- trigonal As2S6TiTl2 (P-3): PBE (remark: doubtful) ⟨ε∞⟩ 10.68, static refractive index n(0) averaged over directions 3.269
- orthorhombic ordered ZnS0.2Se0.6Te0.2 (Imm2), +1.6% (001) biaxial strain, out-of-plane dimension fixed: PBE (remark: doubtful) ⟨ε∞⟩ 7.602, static refractive index n(0) averaged over directions 2.757
- cubic GePtZr (F-43m): LDA ⟨ε∞⟩ 18.16, static refractive index n(0) averaged over directions 4.262, birefringence (ne − no) 0.000
- ZnTe (F-43m): PBE (remark: doubtful) ⟨ε∞⟩ 9.125; vs experimental value: electronic permittivity = 7.28
- orthorhombic HfO4Sn (Cmmm), +1% isotropic strain within the (001) plane: r2SCAN ⟨ε∞⟩ 4.258
- InGaAl2N4 (P-42m): PBE+D3(BJ) ⟨ε∞⟩ 5.615, static refractive index n(0) averaged over directions 2.370
- vacancy-ordered double perovskite Cs2I6Te: PBE ⟨ε∞⟩ 4.801, static refractive index n(0) averaged over directions 2.191, birefringence (ne − no) 0.000
- tetragonal AgAlTe2 (I-42d), under uniaxial strain of +1.5% in the [100] direction: LDA (remark: doubtful) ⟨ε∞⟩ 9.281, static refractive index n(0) averaged over directions 3.046
- trigonal CdMgTe3Zn (P3m1): PBEsol (remark: doubtful) ⟨ε∞⟩ 7.879, static refractive index n(0) averaged over directions 2.807
- Y2GaInN4 (R3m): PBEsol (remark: doubtful) ⟨ε∞⟩ 10.24, static refractive index n(0) averaged over directions 3.200
- orthorhombic ordered Ga0.5Al0.5P (Pmc2_1): r2SCAN ⟨ε∞⟩ 8.277, static refractive index n(0) averaged over directions 2.877
- tetragonal O5S2Ti2Y2 (I4/mmm), at 12 GPa: PBEsol (remark: doubtful) ⟨ε∞⟩ 6.920, static refractive index n(0) averaged over directions 2.631